Pb2Cs2O3 (space group No. 166)
functional: GGA-PBEsol
Debye temperature from elastic constants: 164.6 K

Lu4Ba3O9 (space group No. 146)
functional: HSE
theoretical band gap: 5.0 eV
measured: band gap = 5.64 eV (powder, diffuse reflectance)

GaRhRuNb (space group No. 216)
functional: PET-OMat-S (machine-learned potential)
E_form: -0.4 eV/atom

CdZnAs2O7 (space group No. 9)
functional: GGA-PBEsol
E_form: -1.3 eV/atom

Zn3Hg2S3Te2 (space group No. 8)
functional: GGA-PBEsol
E_form: -0.4 eV/atom

BaAs (space group No. 12)
functional: PET-OMAD-S (machine-learned potential)
arithmetic mean of the Voigt and Reuss shear moduli: 17.75 GPa
Young's modulus E in the Hill approximation: 45.12 GPa
Poisson's ratio νH in the Hill approximation: 0.271
aggregate compressional wave velocity VP: 3.213 km s⁻¹
transverse elastic wave velocity in the polycrystal: 1.801 km s⁻¹
Debye temperature from elastic constants: 187.6 K

GaNbF6 (space group No. 149), -0.8% biaxial strain in the (0001) plane
functional: GGA-PBEsol
lowest zone-center optical phonon frequency (negative if imaginary): 10.24 cm⁻¹
mean high-frequency relative permittivity: 2.540
direction-averaged n(0): 1.594
birefringence n∥ − n⊥ relative to the optic axis: 0.059

ZnSe (space group No. 160), +2% biaxial strain in the (0001) plane
functional: Stillinger-Weber (force field)
average volume per atom: 23 A^3/atom
measured: unstrained ZnSe (F-43m): volume = 22.76 Å³/atom (diffraction)

CaIr2BP (space group I4mm)
functional: GGA-PBEsol
bulk resistivity at room temperature: 29 μΩ cm

PdRuSi (space group No. 216)
functional: GGA-PBEsol
electronic density of states near the Fermi level (within about 0.2 eV): 0.682 states/eV per atom
mean Fermi speed: 5.196 10⁵ m/s
arithmetic mean of the Voigt and Reuss shear moduli: 68.13 GPa
Young's modulus E in the Hill approximation: 184.8 GPa
stiffness matrix element C11: 389.2 GPa
stiffness matrix element C12: 127.3 GPa

InGa2B2As5 (space group R3m)
functional: GGA-PBEsol
remark: without LO-TO splitting
top zone-centre optical mode: 627 cm⁻¹

Hf2SiO (space group No. 194), +1.5% biaxial strain in the (0001) plane, other dimensions held
functional: HSE
electronic density of states near the Fermi level (within about 0.2 eV): 0.269 states/eV per atom
strain energy: 7.731 meV per atom
average in-plane stress (σxx + σyy)/2 (tensile > 0): 5.459 GPa